Tl2MgHfO6 in R3, rhombohedral by HSE06 => calculated band gap 2.4 eV
Ba2La3Cu2CmO10 in Amm2, orthorhombic by r2SCAN+U => calculated band gap 1.9 eV
Ce3CI5 in P-1, triclinic by HSE06 => calculated band gap 0.7 eV
LiPbYS3 in C2/m, monoclinic by HSE06 => calculated band gap 2.3 eV
HoRh3B2 in P6/mmm, hexagonal by r2SCAN (remark: 4f levels left out) => calculated band gap 0.0 eV
RhIrGa2 in P4/mmm, tetragonal by r2SCAN => calculated band gap 0.0 eV
LaZn2Ga2 in I4/mmm, tetragonal by r2SCAN => calculated band gap 0.0 eV
AgPdTe2 in Pmma, orthorhombic by HSE06 => calculated band gap 0.0 eV
CsTlVS3 in P-1 by r2SCAN+rVV10 => calculated band gap 0.8 eV
CuMn2Br5 in Cm by r2SCAN+U+rVV10 => calculated band gap 2.4 eV
Cs2La2PaS6 in C2/m, monoclinic by HSE06 => calculated band gap 2.0 eV
RbSnBr2Cl in I4/mcm by HSE06 => calculated band gap 1.4 eV
MgMnP in Pnma by HSE06 => calculated band gap 0.0 eV
In3AsTe3 in Cm by GW (G₀W₀@HSE06) => calculated band gap 0.7 eV
CrFeSi in Cmmm by HSE06 => calculated band gap 0.0 eV
Na4IrO4 in I4/m by GW (G₀W₀@r2SCAN) => calculated band gap 2.8 eV
CsIrGe in P4/nmm, tetragonal by r2SCAN+rVV10 => calculated band gap 0.0 eV
Ba2CuMgSb2F14 in P-1, triclinic by HSE06 => calculated band gap 3.9 eV
TaRhCu in Imm2, orthorhombic by r2SCAN => calculated band gap 0.0 eV
MgZr3Co2 in P4/mmm, tetragonal by r2SCAN => calculated band gap 0.0 eV
PbBiO2I in I4mm by HSE06 => calculated band gap 2.6 eV [experimental value: PbBiO2I (tetragonal, I4/mmm): band gap 1.92 eV (powder, UV-Vis diffuse reflectance)]
LaScTe3 in Pnma by HSE06 => calculated band gap 0.2 eV
Li5VCl8 in Cmmm, orthorhombic by HSE06 => calculated band gap 3.1 eV
LiCmO2 in P2_1/c, monoclinic by HSE06 => calculated band gap 4.8 eV